Simulation summary

GeC [P63/mmc], -3.6% uniaxial strain along [0001] by GW (G0W0 from HSE06) → calculated E_g 0.71 eV
Pb7Se6Te [C2/m] by r2SCANh → calculated E_g 1.05 eV
intermetallic TiRuPtAl [I-4m2] by DFT-HSE06 → calculated E_g 0.00 eV
C5H5Cl3Ti [P21/m], at 1 GPa by optB88-vdW → calculated E_g 2.46 eV
Ba2LaCoO6 (barium lanthanum cobalt oxide) [Fm-3m], +1% biaxial strain in the (001) plane by DFT-HSE06 (remark: doubtful) → calculated E_g 1.44 eV
ordered Ga0.5Al0.5P0.5As0.5 [P3m1], +1.5% biaxial strain in the (0001) plane by DFT-PBEsol → calculated E_g 0.89 eV
C6H4BrNO3 [P21/c], at 1 GPa by optPBE-vdW → calculated E_g 1.55 eV
strontium dioxide [Pa-3] by HSE12s → calculated E_g 5.62 eV
PbSbSe2I [C2/m] by DFT-HSE06 → calculated E_g 1.34 eV
MgHf2Pt4Zn [R-3m] by vdW-DF-cx → calculated E_g 0.00 eV
Zr5TaGe4 (zirconium tantalum germanide) [P4/m], -1% biaxial strain in the (001) plane by GAM → calculated E_g 0.00 eV
HfNb5CrN7 [I4mm] by DFT-PBEsol → calculated E_g 0.00 eV
BaVCoP2 [I-4m2] by DFT-HSE06 (remark: doubtful) → calculated E_g 0.00 eV
Nb3Se2Te4 [P-6m2] by DFT (LDA) → calculated E_g 0.00 eV
NaCd2InS4 (sodium cadmium indium sulfide) [Amm2] by DFT-PBEsol (remark: doubtful: the gap is so narrow that the bands may be crossed or inverted) → calculated E_g 0.08 eV
Sb2InSn [P4/mmm], -1% biaxial strain in the (001) plane by DFT (LDA) → calculated E_g 0.00 eV
intermetallic Mg4NiPd2Ag [R-3m] by WC → calculated E_g 0.00 eV
ordered Hf0.5Zr0.5B2 [P6/mmm], -3% biaxial strain in the (10-10) plane, other dimensions held by DFT-HSE06 → calculated E_g 0.00 eV
vysotskite (palladium monosulfide) [P42/m], +2.4% uniaxial strain along [100], other dimensions held by DFT-HSE06 → calculated E_g 0.85 eV; vs measured: PdS (P42/m): band gap 1.6 eV (approximate, n-type)
intermetallic Cu5Ag4 [I4/m] by WC → calculated E_g 0.00 eV
carbon diselenide [R-3c] by HSE06+D3(BJ) → calculated E_g 2.89 eV
ordered Cd0.5Zn0.5S0.5Se0.5 [P63mc], +2% biaxial strain in the (10-10) plane by r2SCAN0 → calculated E_g 2.96 eV; vs measured: Cd0.5Zn0.5S0.5Se0.5 (wurtzite, P63mc): band gap 2.43 eV (film, 300 K, optical transmission)
MgPb2Zn3Te6 [P3m1] by HLE16 → calculated E_g 1.81 eV
Zn2WO4 (zinc tungsten oxide) [C2/c] by DFT-HSE06 → calculated E_g 2.00 eV
intermetallic TiMo5 [Cmmm] by HSEsol+SOC → calculated E_g 0.00 eV
MnFe6Ge (manganese iron germanide) [P-6m2], +2.4% uniaxial strain along [11-20] by DFT-HSE06 → calculated E_g 0.00 eV
Sc3SiS2 [Immm], +1% biaxial strain in the (001) plane by DFT-HSE06 → calculated E_g 0.00 eV
AgSe2O5 [C2/c] by HSE06+D3(BJ) → calculated E_g 0.00 eV
intermetallic LiIrNiGa [F-43m] by PBEsol+DMFT → calculated E_g 0.00 eV
ZrV2SnSe8 (zirconium vanadium tin selenide) [P-3m1], spins ferromagnetic by rev-vdW-DF2 → calculated E_g 0.00 eV
InAu2Sb3 (indium gold antimonide) [Imm2] by r2SCAN+D3(BJ) → calculated E_g 0.00 eV
elemental nitrogen [R-3c], +3.6% shear strain between [1-100] and [11-20] by rev-vdW-DF2 → calculated E_g 7.00 eV; vs measured: N2 (Pa-3): optical gap 8.5 eV (film, 6 K, VUV absorption)